[DFT-HSE06] Rh2O3 (R-3c): calculated E_gap = 2.56 eV; vs measured: band gap = 1.4 eV (I)
[r²SCAN+U+rVV10] Cs2CuCl4 (Pnma, #62): E_f = -1.67 eV per atom
[HSEsol] ThSi2 (P6/mmm): E_f = -0.69 eV per atom; vs measured: formation enthalpy = -174.1 kJ/mol (hexagonal, 298 K)
[rVV10] Re2P (Pnma, #62): E_f = -0.20 eV per atom
[DFT-PBE] Th3P4-type Zr3N4: lattice constant a = 6.783 Å; vs measured: a = 6.74 Å (powder)
[revPBE] α-quartz-type GaAsO4: bulk modulus K = 34 GPa
[HSE06 with spin-orbit coupling] Ba2YInTe5 (Cmc21, #36), r2SCAN+rVV10 optimized structure: calculated E_gap = 1.14 eV; vs measured: band gap = 1.36 eV (powder, diffuse reflectance)
[DFT-PBEsol] stannite Cu2CdSnSe4 (I-42m): average volume per atom = 24.0 Å³ per atom; vs measured: volume = 24.26 Å³/atom (diffraction)